Within r2SCAN+rVV10, Ca$_2$(BF$_4$)F$_3$ (C2/m, no. 12) is found to have a calculated band gap E$_g$ of 7.8 eV.

Within DFT-HSE06, KSrPSe$_4$ (P2$_1$/m, no. 11) is found to have a calculated band gap E$_g$ of 2.5 eV.

Within DFT-r2SCAN, RhOF (P21/c) is found to have a calculated band gap E$_g$ of 0.8 eV.

ZnAl$_2$Rh$_2$O$_7$ (R3m, no. 160) was studied in TASK, where its calculated band gap E$_g$ equals 2.2 eV.

Within DFT-r2SCAN, MgTiW3N6 (P1) is found to have a calculated band gap E$_g$ of 0.0 eV.

Within r2SCAN+rVV10, BaZr2TeSe3 (I4/mmm) is found to have a calculated band gap E$_g$ of 0.0 eV.

Within DFT-PBE, Ba2CaAl2Ge2 (Immm) is found to have a calculated band gap E$_g$ of 0.0 eV.

YAgS$_2$ (P1, no. 1) was studied in DFT-HSE06, where its calculated band gap E$_g$ equals 2.4 eV.

TbCuSb2 (P4/nmm) was studied in DFT-r2SCAN (remark: 4f levels left out), where its calculated band gap E$_g$ equals 0.0 eV.

LuSI (Pmmn, no. 59) was studied in DFT-HSE06, where its calculated band gap E$_g$ equals 3.4 eV.

Within DFT-HSE06, half-Heusler HfNiPb is found to have a calculated band gap E$_g$ of 0.3 eV.

ScCu$_2$GeSi (I4mm, no. 107) was studied in DFT-r2SCAN, where its calculated band gap E$_g$ equals 0.0 eV.

Within DFT-HSE06, LaIrGe (I4$_1$md, no. 109) is found to have a calculated band gap E$_g$ of 0.0 eV. Measurements on it find a band gap of 0 eV (tI12 (LaPtSi), a metal, no gap).

Within GW (G₀W₀@r2SCAN), Ga$_3$AlO$_6$ (R3, no. 146) (start: r²SCAN) is found to have a calculated band gap E$_g$ of 6.0 eV. In the lab, Al0.5Ga1.5O3 (alloy, monoclinic beta, C2/m) shows a band gap of 5.15 eV (film, XPS energy loss onset).

PbSb$_2$F$_{14}$ (P-1, no. 2) was studied in DFT-HSE06, where its calculated band gap E$_g$ equals 4.4 eV.

Zn$_3$(PO$_4$)$_2$ (P-1, no. 2) was studied in DFT-r2SCAN, where its calculated band gap E$_g$ equals 3.9 eV.